DFT results

When Nb₂WSe₂S₄ (Cm, monoclinic) is calculated with r²SCAN+D4, the barrier height for layer gliding is 1.75 meV/Å² and the interlayer sliding barrier (at the harder gap if there are two) is 1.75 meV/Å².
We ran DFT (r2SCAN) on Bi₁₆Sc₁₅NbO₄₈ (P1, triclinic) and found that its D_calc is 7.33 g cm⁻³, its E_compound − E_competing phases is 63 meV per atom and its cohesive energy per atom is 5.49 eV/atom.
We ran DFT (r2SCAN) on Al2CS (I-42d) and found that its D_calc is 2.68 g cm⁻³, its E_compound − E_competing phases is -21 meV per atom and its cohesive energy per atom is 5.16 eV/atom.
When MnW₇S₁₆ (P6̄m2, hexagonal) is calculated with HSE06+D3, the E_f is -0.79 eV/atom.
We ran the study of doping limits (r²SCAN, against HSE06's band edges) on kesterite-type CZTS and found that its n-type pinning energy below the CBM is 0.47 eV, its p-type dopability limit above the valence band edge is 0.21 eV and its lower of the n-type and p-type doping limits is 0.21 eV.
When the (111̄) surface plane of baddeleyite (zirconia) is calculated with DFT (r2SCAN), the surface energy σ is 1.16 J/m2. In experiments on ZrO2 (monoclinic, P21/c), the mean surface energy is 2.9 J/m² (surface enthalpy, hydrated surface, averaged over facets, calorimetry on nanoparticles).
When the (0001) surface plane of 1T-nickel ditelluride (P3̄m1, trigonal) (NSP calculation) is calculated with vdW-DF-cx, the surface energy σ is 0.40 J/m2.
When Li₂Pb₂S₃ (R3̄m, rhombohedral) is calculated with G0W0 with spin-orbit coupling, the calculated Eg is 1.59 eV.
We ran DFT (r2SCAN) on Li2SrSiO4 (P3121) and found that its D_calc is 3.56 g cm⁻³, its E_compound − E_competing phases is -20 meV per atom and its cohesive energy per atom is 5.52 eV/atom.
When Th2Cu2Sn (Cmmm) is calculated with DFT (r2SCAN), the mean atomic volume is 22.9 Å3/atom.
When InNb₃O₉ (C2/c, monoclinic) is calculated with DFT (r2SCAN), the shear modulus is 10 GPa and the modulus of elasticity is 26 GPa.
We ran hybrid DFT (HSE06) on stannite copper cadmium germanium selenide (I4̄2m, tetragonal) and found that its magnetization M is 0.00 Bohr magnetons per atom.
When Fe₅Pt₃ (Cmmm, orthorhombic) is calculated with DFT (r2SCAN), the magnetization M is 2.06 Bohr magnetons per atom.
We ran DFT (r2SCAN) on NiAuBi₂ (P3̄m1, trigonal) and found that its E_f is -0.01 eV/atom.
We ran r²SCAN+rVV10 on CsHgBr₃ (C2/c, monoclinic) and found that its mean atomic volume is 36.0 Å3/atom. As measured, CsHgBr3 (P32) has a volume of 37.04 Å³/atom (296 K, diffraction).
We ran r²SCAN+rVV10 on the (118) surface plane of ZrGa₂ (I4₁/amd, tetragonal) and found that its surface energy σ is 1.64 J/m2.